Computed values

the (110) In5PbSb3Te surface [P1, triclinic] was studied in r2SCAN+rVV10, where its surface energy equals 0.54 J/m².
Within Boltzmann equation in the hybrid HSE06, ZnMnTi2O6 [R3] (remark: without scattering by spins) is found to have a ratio of the best direction's lattice thermal conductivity to the worst's at 300 K by the Boltzmann equation in HSE06 of 1.28, a lattice thermal conductivity in HSE06 at 300 K in the worst direction of 4.42 W/(m K) and a mean lattice thermal conductivity at 300 K by the Boltzmann equation in HSE06 of 5.24 W/(m K).
FeIrBr6 [P-31c] was studied in r2SCAN+U+rVV10, where its volume equals 26.6 Å³ per atom.
orthorhombic Ca2Si was studied in r2SCAN, where its share of the positive part of the expansion at 300 K that modes with a negative Grüneisen parameter cancel, by r2SCAN equals 3 %, its mean linear thermal expansion at 300 K in the full quasi-harmonic approximation by r2SCAN equals 15.3 10⁻⁶/K and its product of Young's modulus and the square of r2SCAN's mean linear expansion at 300 K equals 12.7 J/(m³ K²).
Within PBEsol, the (213) CaCu2Si2 surface [I4/mmm, tetragonal] is found to have a work function of 3.93 eV.
Within r2SCAN, intrinsic part, bands filled at 300 K, Ba7Bi3O2 [I4/mmm, tetragonal] is found to have a spin Hall conductivity in r2SCAN with the spin along its own flow of 97 ħ/e S/cm and a spin Hall conductivity in r2SCAN of -96 ħ/e S/cm.
Ga4Mg3O9 [Cmm2, orthorhombic] was studied in r2SCAN with the gap of HSE06, with independent particles, where its film's extinction coefficient k at 193 nm equals 0.33 and its film's refractive index n at 193 nm equals 1.93.
InNb2O6 [C2/m, monoclinic] was studied in r2SCAN, where its spin polarisation of the current, negative for the minority spin equals 0.00 %, its lowest plasma frequency of any direction equals 1.04 eV, its highest plasma frequency of any direction equals 2.00 eV, its resistivity times mean free path equals 41.7 10⁻¹⁶ Ω m², its resistivity times mean free path, along the best axis equals 24.0 10⁻¹⁶ Ω m² and its resistivity times mean free path, along the worst axis equals 90.7 10⁻¹⁶ Ω m².
the (31-1) C3Ho2Mo2 surface [C2/m, monoclinic] was studied in r2SCAN, where its surface energy equals 1.67 J/m².
the (110) AsO5V surface [Cc, monoclinic] was studied in r2SCAN (remark: may be polar), where its surface energy equals 0.76 J/m².
Within r2SCAN, ZnInAsTe [R3m] (temperature: 600, carriers: holes, doping: 19) is found to have a ratio of the best axis's peak power factor with holes at 600 K by AMSET to the worst axis's at that doping of 1.0, a peak figure of merit with holes at 600 K for an assumed lattice of 0.73, a holes' deformation potential of 2.2 eV and an electronic permittivity, as AMSET was given it of 10.2.
Within r2SCAN, Cd6Li [P4/mmm, tetragonal] is found to have a volume of 21.8 Å³ per atom.
the (11-20) AlH6Li3 surface [R-3, rhombohedral] (alternative termination) was studied in r2SCAN+rVV10 (remark: may be polar), where its surface energy equals 1.04 J/m².
Within derived from AMSET without the carriers' screening of phonons (r2SCAN's bands fitted to HSE06's, with spin-orbit coupling), and from the phonons' Boltzmann equation (r2SCAN), Mg2SSe [P-4m2, tetragonal] is found to have a peak figure of merit with holes at 600 K for the lattice scaled from 300 K of 0.056.
Within r2SCAN, CdPtSc4 [F-43m, cubic] is found to have a bulk modulus of 79 GPa.
Within r2SCAN, BaAg4Se3 [Cmcm] (temperature: 600, carriers: holes, doping: 19) is found to have a mobility of holes at 600 K by AMSET along the second-best axis of 4 cm²/(V s), a share of polar phonons in the pure crystal's scattering of holes at 600 K of 99 %, a rate at which polar phonons scatter holes in the pure crystal at 600 K of 292.3 per ps, a mobility with 10¹⁹ holes per cm³ at 600 K by AMSET of 13 cm²/(V s), a conductivity with 10¹⁹ holes per cm³ at 600 K by AMSET of 21 S/cm and a peak power factor with holes at 600 K by AMSET along the best axis of 7.9 μW/(cm K²).
the (001) InTi2Zn surface [P4/mmm, tetragonal] was studied in r2SCAN, where its surface energy equals 1.97 J/m².
Ge3SiZr2 [Pmma, orthorhombic] was studied in PBEsol, where its resistivity at 300 K equals 21.1 μΩ cm.
Within r2SCAN, K5NbO5 [Pbcm, orthorhombic] is found to have a shear modulus of 16 GPa and a Young's modulus of 41 GPa.
Ba3Cl2O5Sc2 [I4/mmm, tetragonal] was studied in HSE06, with r2SCAN's spin-orbit correction, where its computed band gap in the photodiode equals 5.20 eV.
the (201) AlB2W2 surface [P4/mbm, tetragonal] was studied in r2SCAN, where its work function equals 4.58 eV.
HfVO4 [P2/c] was studied in r2SCAN+U, where its computed Kane energy of the transition across the least direct gap equals 0.00 eV, its computed height of the onset of absorption above the band gap equals 1.02 eV, its birefringence at 589 nm equals 0.264 and its refractive index at 589 nm equals 2.61.
Within HSE06+D3, GaS [R-3m, rhombohedral] is found to have a computed least direct gap of 2.58 eV, a density of 4.04 g/cm³ and an energy above competing phases of 6 meV/atom. Experimentally, GaS (3-layer polytype, R-3m) has a band gap of 2.55 eV (film, room-temperature photoluminescence). Experimentally, GaS (hexagonal (lamellar), P63/mmc) has a density of 3.86 g/cm³.
ScIn3S6 [R3] (temperature: 300) was studied in HSE06, where its lattice thermal conductivity along c at 300 K by the Boltzmann equation in HSE06 equals 2.87 W/(m K).
Within r2SCAN, Fe8Ga [I4/mmm, tetragonal] is found to have a width of the hyperbolic range of photon energy of 0.00 eV, a chroma C* of 6, a lightness L* of 79.2, a redness a* of -3, a yellowness b* of 5 and a least plasma energy over polarisations of 5.32 eV.
Within r2SCAN, AgGaS3Zn [I-42d, tetragonal] (temperature: 300, grain: 20) is found to have a lattice thermal conductivity along c at 300 K by the Boltzmann equation in r2SCAN of 2.15 W/(m K).
Within r2SCAN, from the optical spectrum, Pd3Te2Se6 [R-3] is found to have a plasma energy of the free electrons of 3.02 eV.
Within a photodiode's simulation (drift-diffusion, with HSE06's gap and carriers and r2SCAN's spectrum), Hg2S3Zn [Cmc2_1, orthorhombic] is found to have a photodiode bandwidth of 7.11 GHz, a bandwidth-efficiency product of 4.32 GHz, a saturation current density of 3188.2 A/cm² and a quantum efficiency at 940 nm of 61 %.
O12P4Si [Pbcn, orthorhombic] was studied in PBE0, where its band gap by PBE0 equals 8.41 eV.
Within r2SCAN, wollastonite (CaO3Si) [P-1, triclinic] is found to have a volume of 13.2 Å³ per atom. As measured, it has a volume of 13.26 Å³/atom (diffraction).
Within r2SCAN, Gd2NiAs2 [P63/mmc] is found to have an energy of formation of -1.37 eV per atom.
the (100) AsGeIr surface [P2_1/c, monoclinic] was studied in r2SCAN, where its surface energy equals 1.26 J/m².